Simulation summary

AlLi2F5 (C2/m) by r²SCAN, from the elastic constants => longitudinal elastic wave velocity of the polycrystalline aggregate 6.09 km/s, polycrystalline transverse sound velocity 3.50 km/s, Debye characteristic temperature from elastic data 512 K
LiAlC2N4 (C2/m) by rev-vdW-DF2 => calculated Eg 3.31 eV
ZnSeO3 (P21/c) by HSE06 => calculated Eg 5.66 eV
Cu3Sc2LiP4 (P3m1) by r²SCAN+rVV10 => photon-energy span of the hyperbolic band 0.00 eV, C*ab 2, L* colour parameter 63, a* (+ red, − green) -1, b* (yellowness/blueness) 2, minimum plasma energy over polarizations 3.15 eV
LiBF4 (I41/amd) by r2SCAN => mass density 2.72 g/cm^3, signed distance to the hull of all other phases (positive above) 31 meV atom⁻¹, atomization energy per atom 5.02 eV per atom [experimental value: LiBF4 (orthorhombic): density = 1.967 g/cm³]
AlHgAu7Cu2O2 (P3m1) by r²SCAN+rVV10 => atomic volume 14.9 Å^3/atom
Tl2I4O3 (Cm), spin-unpolarized by r²SCAN+rVV10 => ΔHf -0.46 eV per atom
Rb2CsSbO3 (P213) by r2SCAN => mass density 4.58 g/cm^3, atomization energy per atom 3.54 eV per atom
Ni4PtGaAs (P4/mmm) by PBEsol => magnetic moment 0.00 μB per atom
Au3CsTe2 (P-3m1) by an independent-particle absorption spectrum (r²SCAN+rVV10, shifted to HSE06's gap) => double refraction for 589 nm light 0.096, real refractive index (589 nm) 2.98, calculated optical absorption edge minus bandgap 0.23 eV
La3Pb2Na3Se8 (C222) by r2SCAN => mass density 5.54 g/cm^3, signed distance to the hull of all other phases (positive above) 5 meV atom⁻¹, atomization energy per atom 4.24 eV per atom
MoV4O13 (Pm), spin-unpolarized by r2SCAN => mass density 3.58 g/cm^3, atomization energy per atom 5.77 eV per atom
CsTl3I4 (Pm-3m) by r²SCAN+rVV10 => ΔHf -0.94 eV per atom
InZnSbTe (R3m) by r²SCAN, of the electrons alone, at long wavelengths => birefringence Δn 0.058, refractive index 3.279
CdCaLi (Pnma) by r²SCAN, from the optical spectrum => Drude plasma energy ħω_p 4.46 eV
LiSbO3 (Pnna) by evGW0 from r²SCAN => Eg^dir (evGW₀) 5.42 eV
HgNa2SiTe4 (I-42m) by HSE06 => calculated Eg 1.06 eV
TlAg2Sr (Cmcm) by r2SCAN => magnetic moment 0.00 μB per atom
K2Bi2Ta2WO12 (Aea2) by r2SCAN => magnetic moment 0.00 μB per atom
WNa2O4 (C2/c) by r2SCAN (remark: without LO-TO splitting) => highest optical phonon frequency at Γ 896 cm⁻¹ [experimental value: WNa2O4 (cubic spinel, Fd-3m): highest zone-centre phonon = 925 cm⁻¹ (powder, 300 K, Raman spectroscopy)]
SrScO4B (Pnma) by r2SCAN => ΔHf -3.31 eV per atom
BiLiS2 (R-3m), temperature: 300, bands: hse06, carriers: holes, doping: 19 by AMSET without the carriers' screening of phonons (r²SCAN's bands fitted to HSE06's, with spin-orbit coupling) => hole mobility at 300 K (AMSET) 16 cm2/V·s, second-best-axis μp at 300 K computed with AMSET 9 cm2/V·s, POP share of the total hole scattering rate at 300 K (pure crystal) 95 %, hole POP scattering rate at 300 K (undoped crystal) 115.9 per ps, hole drift mobility μ computed using AMSET at a carrier density of 10¹⁹ cm⁻³ and 300 K 14 cm2/V·s, σ (p = 10¹⁹ cm⁻³, 300 K, AMSET) 23 S/cm
Au4Ba2H (P-6m2) by r2SCAN => r2SCAN resistivity of a square wire of width 8 nm at 300 K 45.0 micro-ohm cm
SnCu5Sb3 (Imm2) by LDA => mass density 8.55 g/cm^3, DOS at the Fermi level 0.38 per eV per atom